DFT results

[GGA-PBEsol] low quartz (SiO2), +1% biaxial strain in the (0001) plane: volume = 13 Å³ per atom; vs expt.: unstrained SiO2 (P3221): volume = 12.56 Å³/atom (298 K, diffraction)
[r2SCAN+rVV10] HfSSe (space group C2/m), at 4.5 GPa (remark: without LO-TO splitting): highest-frequency Γ mode without LO–TO splitting = 329 cm^-1
[GGA-PBE] GaIn2BaNaP4 (space group P-42m), -4.5% uniaxial strain along [001]: volume = 28 Å³ per atom
[GGA-PBE] ordered AlP0.25Sb0.5As0.25 (space group Pm): volume = 26 Å³ per atom
[DFT-LDA] fct PtFe, -1% biaxial strain in the (001) plane (remark: without LO-TO splitting): highest-frequency Γ mode without LO–TO splitting = 242 cm^-1
[GGA-PBEsol] MgSiPAs (space group R3m), -1.5% biaxial strain in the (0001) plane: DOS within ~0.2 eV of EF = 0.386 states/eV per atom, average Fermi velocity = 3.789 10⁵ m/s, strain energy Es = 3.194 meV/atom, mean in-plane stress σ∥ (positive = tensile) = -1.556 GPa
[GGA-PBE] Sc3InN4 (space group Pm-3m), -1.6% biaxial strain in the (001) plane (remark: without LO-TO splitting): highest-frequency Γ mode without LO–TO splitting = 551 cm^-1
[GGA-PBE] FeIrMn6N2 (space group Fm-3m), -1.2% biaxial strain in the (001) plane: spin polarisation near the Fermi level = 9.00 %, maximum atom-resolved spin moment = 2.755 Bohr magnetons, mean in-plane stress σ∥ (positive = tensile) = -8.092 GPa
[DFT-LDA] L10 AuCu (space group P4/mmm): DOS within ~0.2 eV of EF = 0.316 states/eV per atom, Drude plasma energy ħω_p averaged over directions = 8.166 eV, ħω_p,ab = 8.206 eV, ħω_p,c = 8.087 eV, orientationally averaged ρλ figure of merit = 8.399 10⁻¹⁶ Ω m², product of resistivity and electron mean free path in the ab plane = 8.037 10⁻¹⁶ Ω m²
[SevenNet-0 (machine-learned potential)] YScO3 (space group R3c): E_form = -3.6 eV atom⁻¹
[GGA-PBEsol] CaMg2AsBi (space group P3m1): C13 = 24.68 GPa, C33 = 72.95 GPa, C44 = 33.31 GPa
[GGA-PBE] InSc2N3 (space group P-3m1), at 3 GPa (remark: without LO-TO splitting): highest-frequency Γ mode without LO–TO splitting = 612 cm^-1
[PBE+U] MnRu2O6 (space group R-3m): E_form = -1.5 eV atom⁻¹
[DFT-LDA] ordered Sn0.25Ge0.75S0.5Se0.5 (space group Pm): reciprocal of the direction-averaged inverse hole effective mass = 0.552 m_e
[GGA-PBE] B2 AlPt: volume = 15 Å³ per atom
[PBE+D3(BJ)] SnSSe (space group P2/m): lowest optical phonon frequency at Γ (imaginary shown as negative) = 63.73 cm^-1